Computed values

At the PET-MAD-S 1.6 (machine-learned potential) level, tetragonal CaGaIn5 (space group P4/mmm) shows a volume of 25.8 Å³ per atom.
According to GGA-PBEsol, tetragonal As2CaRb2Sr (space group P-4m2) has a volume of 36.2 Å³ per atom.
At the PET-OMat-S+D3(BJ) (machine-learned potential) level, orthorhombic sulfur (S) (space group Cmme) (remark: doubtful: it relaxed to a cell whose proportions differ from the given one's by over 8%) shows a volume of 22.8 Å³ per atom. Measurements on S (Fddd) find a volume of 26.15 Å³/atom (293 K, diffraction).
At the r2SCAN+SOC level, tetragonal Si2Ta2Zr (space group P4/mbm) shows a volume of 16.5 Å³ per atom.